Simulation summary

Q: What does r²SCAN give for Zr5Sb3Se (P63/mcm, no. 193)?
A: The bulk modulus B is 118 GPa.

Q: What does r²SCAN give for VFeAs2 (Pmc21, no. 26)?
A: The E_form of the lowest-energy stoichiometric antisite pair is 0.32 eV.

Task: estimate the r²SCAN result for Ta6Al7 (R-3m, no. 166).
Answer: average volume per atom 16 Å^3/atom

Q: What does r²SCAN give for Zr5B6 (Cmmm)?
A: The modulus of rigidity is 152 GPa and the Young's modulus is 360 GPa.

Task: estimate the r2SCAN+rVV10, without spin-orbit coupling, averaged at 300 K, over all directions result for Sm3SbO3 (C2/m, no. 12).
Answer: avg. m_h* 0.33 m_0

Task: estimate the r²SCAN result for GaAl2As3 (Cc, no. 9).
Answer: formation energy -0.6 eV per atom

Task: estimate the r²SCAN result for CoAu2O5 (P-1, no. 2).
Answer: average volume per atom 14 Å^3/atom

Q: What does HSE06 give for a neutral O vacancy in Na2SnO3 (C2/c)?
A: The change in net spin moment caused by a single vacancy is 0.00 μ_B.

Q: What does r²SCAN give for M′-type NdTaO4 (010)?
A: The cation-site H2O adsorption energy is -1.04 eV, the cation-site NH3 adsorption energy is -0.98 eV and the adsorption energy difference (H2O minus NH3) at a metal or metalloid cation site is -0.06 eV.

Q: What does HSE06 give for SnSi2O6 (C2/c)?
A: The calculated smallest direct gap is 5.31 eV.

Measurements on CaMg(CO3)2 (R-3) find a bulk modulus of 94 GPa (single crystal, single-crystal X-ray compression).
Q: What does r2SCAN+U give for dolomite (CaMg(CO3)2)?
A: The bulk modulus B is 99 GPa.

Task: estimate the r²SCAN result for a neutral missing Fe atom in Fe5Ir4 (I4/mmm, no. 139).
Answer: change in net spin moment caused by a single vacancy 2.08 μ_B

Task: estimate the r²SCAN result for La3Ru2Sn3 (C2/m, no. 12).
Answer: theoretical density 7.76 g/cm^3, signed distance to the hull of all other phases (positive above) 21 meV atom⁻¹, E_coh 4.95 eV per atom and total density of states (TDOS) at E_F 0.59 per eV per atom

Task: estimate the r²SCAN result for ZrBeB (P-6m2).
Answer: theoretical density 5.23 g/cm^3, signed distance to the hull of all other phases (positive above) 19 meV atom⁻¹, E_coh 5.86 eV per atom and total density of states (TDOS) at E_F 0.35 per eV per atom

Q: What does r2SCAN+rVV10 give for K2Cu2SnTe4 (011) (Fmm2, no. 42) (remark: may be polar)?
A: The specific surface energy is 0.4 J/m^2.

Task: estimate the r²SCAN result for GaHf3N2 (P63/mmc).
Answer: average volume per atom 14 Å^3/atom

Q: What does HSE06 give for FeIrO4 (Cmmm, no. 65)?
A: The calculated smallest direct gap is 1.33 eV.

Q: What does r²SCAN give for Zr5Au3 (P4/mmm, no. 123) (remark: the magnetic order is undecided)?
A: The max. atomic moment is 0.51 μ_B, the net magnetization is 0.00 T, the absolute value of the spin polarization at E_F is 0.00 % and the ferromagnetic stabilization energy relative to the lowest competing magnetic order is -4 meV per magnetic atom.

Q: What does r2SCANh give for Pd4SiSb (Pnma)?
A: The total magnetic moment per atom is 0.0 μB/atom.

Q: What does r2SCAN+rVV10 give for BiIn4Se3 (I4/mmm)?
A: The total magnetic moment per atom is 0.0 μB/atom.

Q: What does HSE06 give for GaOF (Cmmm, no. 65)?
A: The total magnetic moment per atom is 0.0 μB/atom.

Q: What does r²SCAN give for CdAl2O4 (R3m, no. 160) (no spin)?
A: The theoretical density is 5.04 g/cm^3 and the E_coh is 5.45 eV per atom.

Task: estimate the rev-vdW-DF2 result for chalcopyrite BeSiAs2.
Answer: total magnetic moment per atom 0.0 μB/atom

Q: What does HSE06 give for Sr10O(PO4)6 (P3, no. 143)?
A: The calculated band gap is 4.3 eV.

Q: What does r2SCAN+U give for BaMg2V2O8 (I41/acd, no. 142)?
A: The bulk modulus B is 93 GPa.

Q: What does r2SCAN with the RPA's correction give for a neutral missing Se atom in ZrAsSe (Immm, no. 71)?
A: The Se vacancy formation energy with RPA correction is 2.95 eV.

Q: What does r²SCAN give for Ti4Mo2Si5 (Ibam, no. 72)?
A: The formation energy is -0.7 eV per atom.

Task: estimate the r²SCAN result for Bi2W2O9 (Pbcn, no. 60).
Answer: calculated smallest direct gap 2.88 eV

Q: What does r2SCAN+U give for Mg30CoVO32 (P4/mmm, no. 123)?
A: The total magnetic moment per atom is 0.0 μB/atom.

Q: What does r²SCAN give for Ba3Sm2WO9 (P-3m1, no. 164)?
A: The r2SCAN high-frequency relative permittivity is 4.33.

Task: estimate the r²SCAN result for V5CAs3 (P63/mcm, no. 193).
Answer: average volume per atom 13 Å^3/atom

Task: estimate the r²SCAN result for Hf2Ta2Rh (I4/mmm).
Answer: formation energy -0.4 eV per atom